We ran DFT (r2SCAN) on Ge3 O7 [P1] (nonmagnetic calculation) and found that its mean atomic volume is 13.9 Å3/atom.
When copper germanium telluride [Cc] is calculated with DFT (r2SCAN), the mean atomic volume is 26.8 Å3/atom.
In experiments on YIr2 (Fd-3m), the volume is 17.75 Å³/atom (diffraction). We ran DFT (PBEsol) on C15 YIr2 [Fd-3m] and found that its mean atomic volume is 17.5 Å3/atom.
When Co8 Mg1 Zr3 [R3m] is calculated with DFT (r2SCAN), the mean atomic volume is 13.7 Å3/atom.
We ran r²SCAN+rVV10 on As1 Ir3 Se7 [R3] and found that its mean atomic volume is 19.4 Å3/atom.
Experimentally, ScPd (Pm-3m) has a volume of 17.69 Å³/atom (diffraction). We ran DFT (r2SCAN) on ScPd [Pm-3m] and found that its mean atomic volume is 17.9 Å3/atom.
When Pb31CrSe32 [Fmm2] is calculated with r²SCAN+rVV10, the mean atomic volume is 28.7 Å3/atom.
We ran PBE0 on CaZr(BO3)2 [R-3] and found that its mean atomic volume is 11.4 Å3/atom.